PET-OMAD-S (machine-learned potential) run on tetragonal strontium carbide (space group I4/mmm, #139), -3% [110] uniaxial strain finished: average volume per atom = 18 Å³ per atom; vs measured: unstrained SrC2 (I4/mmm): volume 19.09 Å³/atom (diffraction)